Computed values

| crystal | space group | method | remark | formation energy per atom [eV/atom] | expt. |
|---|---|---|---|---|---|
| SnSi3O8 | P3 | PBEsol | - | -2.39 | - |
| rutile NbO2 | - | PBEsol | - | -2.65 | formation enthalpy -2.75 eV/atom (rutile type) |
| LiCuO | I4/mmm | MACE-MPA-0+D3(BJ) (machine-learned potential) | - | -1.29 | formation enthalpy -391.9 kJ/mol, or -1.354 eV/atom (powder, 298 K, oxide melt drop solution calorimetry) |
| OsSnO | Pmn21 | PBEsol | - | -0.15 | - |
| In3As2Sb | Cm | PET-OMAD-S (machine-learned potential) | - | -0.14 | - |
| V6Co6C | Fd-3m | PBE | - | -0.19 | - |
| FeCo2PdNi4 | P-4m2 | PBEsol | - | 0.00 | - |
| Pd6Ge2Si | P-6 | PBEsol | - | -0.63 | - |
| Tl-2201 (Tl2Ba2CuO6) | I4/mmm | r2SCAN | - | -1.59 | - |
| SnSi5C3Ge3 | Cm | r2SCAN | - | 0.26 | - |
| NbSi2O6 | C222 | PBE | - | -2.56 | - |
| TaSi2CGe2 | P3m1 | PBEsol | - | 0.28 | - |
| Mg3Pd3As4 | P-43m | PBE | - | -0.27 | - |
| NiCoCu4Al6 | P2/m | SevenNet-l3i5 (machine-learned potential) | - | -0.29 | - |
| Ba2ZrSnO6 | P4/mmm | r2SCAN | doubtful: it includes the strain energy of another functional's geometry | -3.06 | - |
| Ti3Pt3GeSi2 | P-6 | SevenNet-0 (machine-learned potential) | - | -0.93 | - |
| Ga5AlN6 | P3m1 | PET-OMAD-S (machine-learned potential) | - | -0.76 | - |
| Al6P2AsSb3 | Pmm2 | PBEsol | - | -0.27 | - |
| SnSi2Ge3 | Cc | r2SCAN | - | 0.04 | - |
| TiPtAl2 | Pmc2_1 | LDA | doubtful: it includes the strain energy of another functional's geometry | -0.63 | - |
| In2Al3P2As3 | R3m | LAK | doubtful: it includes the strain energy of another functional's geometry | -0.53 | - |
| KMgP | P4/nmm | PBEsol | - | -0.67 | - |
| La4P2Se3 | P-6m2 | PBE | - | -1.46 | - |
| ScBa2TaO6 | P4/mmm | LDA | doubtful: it includes the strain energy of another functional's geometry | -3.70 | - |